Formula	Space group	measured	Theory	Average volume per atom [Å^3/atom]
Li2UMoO6	P1	-	r²SCAN+U	11.4
Na₃Ba₇Pt₂	Cmmm, no. 65	-	r2SCAN meta-GGA	50.8
Mn4AuAlC2	P-6m2	-	r2SCAN meta-GGA	11.8
Y₂Fe₂Si₂C	C2/m, no. 12	-	r2SCAN meta-GGA	15.7
Ni₂MnPtO₈	P2/m, no. 10	-	r²SCAN+U	9.6
plutonium pentafluoride (PuF₅)	I4/m, no. 87	-	r²SCAN+rVV10	14.7
BaRhIn₆	P4/mmm, no. 123	-	r2SCAN meta-GGA	26.2
Sc4Rh2Pd3	P-3m1	-	r2SCAN meta-GGA	16.9
Zr₂Zn₃Ga	Fmmm, no. 69	-	r2SCAN meta-GGA	17.0
CdAu₂F₈	P4/mcc, no. 124	volume = 15.55 Å³/atom (diffraction)	r2SCAN meta-GGA	15.5
Ni₃Pt	C2/m, no. 12	-	r2SCAN meta-GGA	12.0
MgMn2S4	Imma	-	r2SCAN meta-GGA	18.9
VNi₆Rh	Amm2, no. 38	-	r2SCAN meta-GGA	11.2
Sr₄Mn₃O₁₀	Cmce, no. 64	volume = 12.58 Å³/atom (293 K, diffraction)	r²SCAN+U	12.6
CrSb3(PO4)6	R3	-	r²SCAN+U	13.0
LiNpCl₅	C2/c, no. 15	-	r²SCAN+U	30.8
Ba5CaMg6	Immm	-	r2SCAN meta-GGA	40.0
CsCl-type LaCd	-	volume = 29.66 Å³/atom (diffraction)	r2SCAN meta-GGA	30.4
PdThTe₂	P3m1, no. 156	-	r²SCAN+rVV10	32.3
Sr₂Pd₄Ge₃P	P-4m2, no. 115	-	r2SCAN meta-GGA	19.5
Dy2Zn17	R-3m	volume = 16.04 Å³/atom (diffraction)	r2SCAN meta-GGA	15.4
Y₃PdAu₂In₃	P-62m, no. 189	-	r2SCAN meta-GGA	22.4
Cs4OsO4	I4/m	-	r2SCAN meta-GGA	24.7
TaNi₂B₂	I4/mmm, no. 139	-	r2SCAN meta-GGA	9.6
ScAsTe	P4/nmm, no. 129	-	r2SCAN meta-GGA	22.4
Ta₂V₃Ga	R-3m, no. 166	-	r2SCAN meta-GGA	14.9
YSc₅Ni₄	P4/mmm, no. 123	-	r2SCAN meta-GGA	18.1
C₁₀H₉F₃N₂O	P2₁, no. 4	-	r²SCAN+rVV10	9.3
Sc₂NiSi₂	P4/mbm, no. 127	-	r2SCAN meta-GGA	15.9
Li3Cu2HP4O14	P-1	-	r²SCAN+U	11.1
MgNiIrZn	F-43m, no. 216	-	r2SCAN meta-GGA	13.3
La₃Co₂In₇	Cmmm, no. 65	-	r2SCAN meta-GGA	25.2